Simulation summary

compound	symmetry	system	theory	remark	result	lab value
CaZn₂As₂	No. 164	-	strained cells' levels (r2SCAN, without spin-orbit coupling)	-	electron deformation potential 6.8 eV	-
β-Zr₂N₂S	-	-	r2SCANh	-	theoretical bandgap energy 1.4 eV	Zr2N2S (P63/mmc): optical gap = 2.9 eV (film, nanostructure, 99 nm, ellipsometry)
(331)-oriented Ru₂TcGa surface	No. 225	-	r2SCAN	-	work function φ 4.6 eV	-
Bi₂TiO₅	No. 36	bands: hse06, direction: fastest, kelvin: 600, field: 100, length: 50, mass: 0.53, alpha: 0.08	ensemble Monte Carlo (on r2SCAN's valleys corrected by HSE06, with an input set by hand)	with an input chosen by hand	peak electron drift velocity at 600 K 0.809 10⁷ cm/s; field strength at which the electron drift velocity rises to 90% of its maximum (T = 600 K) 630 kV/cm; electron drift velocity at 100 kV/cm and 600 K 0.15 10⁷ cm/s; mean electron energy ⟨E⟩ (F = 100 kV/cm, T = 600 K) 0.085 eV; electron ⟨v⟩ over the first 50 nm travelled at F = 100 kV/cm and T = 600 K 0.15 10⁷ cm/s; electron mobility parallel to the electric field at 600 K (Monte Carlo) 16 cm²/(V s)	-
V₄CrOs	No. 156	-	r2SCAN	-	bulk modulus K 220 GPa	-
Pr₃As₂S	No. 71	-	r2SCAN	-	heat of formation -2.0 eV/atom	-
LiNbO3-type magnesium metastannate	-	element: O	harmonic phonons in HSE06 (as a correction to r2SCAN's)	-	one-dimensional root-mean-square displacement of oxygen at 0 K (HSE06) 0.0516 Å; one-dimensional root-mean-square displacement of oxygen at 298 K (HSE06) 0.068 Å	-
MnGa₄	No. 229	-	r2SCAN	-	maximum on-site magnetic moment 1.90 μB; μ0M 0.00 T; magnitude of the spin polarization at the Fermi level 0.00 %; energetic preference for ferromagnetism over the lowest-lying alternative ordering -148 meV per magnetic atom	ordered moment = 0.8 μB (cubic PtHg4 type, for Mn, 1.5 K, neutron powder diffraction)
Ca₄InGe₄	No. 15	-	r2SCAN	-	shear modulus of elasticity 37 GPa; elastic modulus (E) 90 GPa	-
Ag₂HgGeTe₄	No. 82	-	r2SCAN+rVV10	-	heat of formation -0.1 eV/atom	-
(112)-oriented TiW₇ surface	No. 123	-	r2SCAN	-	γ_surf 3.4 J m⁻²	-
Tb5As4S	I4/m	(001) surface	r2SCAN	-	γ_surf 0.7 J m⁻²	-
mullite-type Bi₂Fe₂Al₂O₉	-	-	Boltzmann equation in r2SCAN+U	without scattering by spins	κL,max/κL,min at 300 K from the r²SCAN+U phonon BTE 1.37; lowest directional κL at 300 K (r2SCAN+U, phonon BTE) 4.92 W m-1 K-1; average lattice thermal conductivity at 300 K from the Boltzmann transport equation with r2SCAN+U 5.87 W m-1 K-1	-
(110)-oriented Na₂Au₂Sn surface	No. 15	-	r2SCAN	-	work function φ 2.8 eV	-
strontium sulfide	No. 221	-	PBE0	-	optical dielectric constant 5.02; frequency of the softest optical mode at the Brillouin-zone center 123 cm-1; highest optical phonon frequency for q → 0 including the nonanalytic term 273 cm-1	SrS (rock-salt, Fm-3m): electronic permittivity = 4.36
Zn₂HfO₄	No. 12	-	AMSET without the carriers' screening of phonons (r2SCAN's bands fitted to HSE06's, with spin-orbit coupling)	-	electron mobility at 900 K (AMSET) 9 cm²/(V s); (S²σ)_max (n-type, T = 900 K, AMSET) 2.1 μW/(cm K²); AMSET thermopower at n = 10¹⁹ cm⁻³ and T = 900 K -296 uV/K; peak n-type ZT at 900 K with an assumed lattice thermal conductivity 0.16; AMSET electron mobility along the second-best axis at 900 K 9 cm²/(V s); 1/τ_POP (electrons, pure crystal, 900 K) 461.8 per ps	-
silicon ditelluride	No. 15	-	derived from AMSET without the carriers' screening of phonons (r2SCAN's bands fitted to HSE06's, with spin-orbit coupling), and from the phonons' Boltzmann equation (r2SCAN+rVV10)	-	maximum p-type thermoelectric figure of merit at 600 K (κL scaled from 300 K) 0.552	-
Mn2CuAl3	Cmmm	(151) surface	r2SCAN	-	γ_surf 1.7 J m⁻²	-
Mg₂Sn₃O₈	No. 212	-	r2SCAN	-	shear modulus of elasticity 53 GPa; elastic modulus (E) 136 GPa	-
Ca2GeO4	P21/c	-	r2SCAN	-	heat of formation -2.8 eV/atom	-
changchengite (BiIrS)	-	-	G₀W₀@r2SCAN (with r2SCAN's spin-orbit coupling added)	-	theoretical min. direct gap (G0W0, incl. SOC) 1.38 eV; theoretical energy of the minimum direct gap above Eg in G₀W₀ with SO coupling 0.30 eV	-
CaLa2S4	I-42d	(100) surface	r2SCAN+rVV10	-	γ_surf 0.8 J m⁻²	-
Ni₄(PO₄)₃	No. 122	temperature: 100, grain: 60	r2SCAN+U	-	relative weight of four-phonon processes in the scattering of heat-conducting phonons at 100 K (r2SCAN+U Boltzmann transport) 0.70 %; MFP above which phonons contribute half of κL at 100 K from the Boltzmann transport equation with r²SCAN+U 271.2 nm	-
Fe₃AlC	No. 166	-	r2SCAN+DMFT at 600 K with a fixed double counting	-	resistivity change with the assumed scattering rate scaled by 0.1 46 %	-